DFT results

GW (G0W0@LDA) predicts that Rb2PtC2 [P-3m1] has a calculated direct band gap of 1.574 eV. GGA-PBE predicts that CaSi2 [I41/amd] has a ΔEf of -0.36 eV atom⁻¹. Measurements on CaSi2 (6-layer polytype, R-3m) find a formation enthalpy of -113.4 kJ/mol (powder, 298 K, Knudsen effusion mass spectrometry and microbalance). r²SCAN gives ReAl2 [P63/mmc] a volume per atom of 16.3 A^3/atom. LDA+SOC gives SrPt2 [Fd-3m] (remark: doubtful: it includes the strain energy of another functional's geometry) a ΔEf of -0.85 eV atom⁻¹.